DFT results

Q: What does the Bethe-Salpeter equation (on r²SCAN's bands) give for SiI3 (disilicon hexaiodide) (space group R-3)?
A: The Eb^BSE (lowest singlet exciton) is 1.111 eV, the splitting between the lowest singlet and the lowest bright exciton is 226 meV, the total oscillator strength f_tot of the first bright exciton is 0.33 per nm³ and the energy of the lowest singlet exciton relative to the lowest triplet is 336.9 meV.

Task: estimate the hybrid DFT (HSE06) result for Li5Ca4MgAs5 (space group R3m).
Answer: computed E_gap 1.80 eV

Q: What does r²SCAN, from the optical spectrum give for Mg3Pt3Sn2Ge (space group Imm2)?
A: The plasma frequency of the Drude term is 6.53 eV.

Q: What does G0W0 with the Bethe-Salpeter equation (from r²SCAN) give for RbPb(CO3)F (space group P-6m2) (remark: estimated for the indirect exciton, with the direct one at 5.26 eV)?
A: The computed optical band gap (G0W0-BSE) is 4.80 eV.
Experimentally, RbPb(CO3)F (P-6m2) has a band gap of 4.1 eV (powder, 295 K, diffuse reflectance absorption edge).

Task: estimate the PBEsol, quasi-harmonic to first order result for Nb2BN (space group Cmcm).
Answer: GGA-PBEsol mean Grüneisen coefficient at 300 K 1.81, a-axis thermal expansion coefficient at 300 K (PBEsol) 7.8 10⁻⁶/K, axial thermal expansivity in the b direction at 300 K from DFT-PBEsol 3.8 10⁻⁶/K and PBEsol linear thermal expansion coefficient along the c axis at 300 K 5.9 10⁻⁶/K

Task: estimate the DFT (r2SCAN) result for Y2TcH5 (space group I4mm).
Answer: magnetic moment per atom 0.00 Bohr magnetons per atom

Task: estimate the r²SCAN+rVV10 result for SrZn2As2 (space group P-3m1).
Answer: density ρ 5.55 g/cm3, formation energy ΔEcp relative to the most competing phases -91 meV per atom and cohesive energy 3.10 eV/atom

Task: estimate the DFT (r2SCAN) result for SrTa2O6 (space group Pnma).
Answer: computed E_gap 3.82 eV
Experiment gives SrTa2O6 (Pnma) a band gap of 4.4 eV (powder, diffuse-reflection absorption spectroscopy).

Q: What does rev-vdW-DF2 give for SnI2 (stannous iodide) (space group Pmmn)?
A: The density ρ is 4.97 g/cm3 and the formation energy ΔEcp relative to the most competing phases is 34 meV per atom.
In the lab, SnI2 (C2/m) shows a density of 5.28 g/cm³ (298 K).

Q: What does DFT (r2SCAN) give for CuHgSi3As5 (space group P1)?
A: The me* is 0.14 m_e.

Task: estimate the hybrid DFT (HSE06) result for KTiO2F (space group Pmma).
Answer: computed E_gap 3.68 eV

Q: What does DFT (r2SCAN) give for Ga7Si2P7 (space group Pmm2)?
A: The me* is 0.44 m_e.

Task: estimate the DFT (PBEsol) result for K2Pb2Se3 (space group R3).
Answer: density ρ 5.57 g/cm3

Q: What does DFT (r2SCAN) give for K2Lu3Zn6Ge4 (space group P3m1)?
A: The magnetic moment per atom is 0.00 Bohr magnetons per atom.

Task: estimate the DFT (PBEsol) result for CaLaBi (space group I4/mmm).
Answer: logarithmic average phonon frequency ω_log 9.3 meV and product λ⟨ω²⟩ of EPC constant and mean square phonon frequency 30 meV²

Task: estimate the optB88-vdW result for CsSnP (space group P3m1).
Answer: formation energy per atom -0.43 eV/atom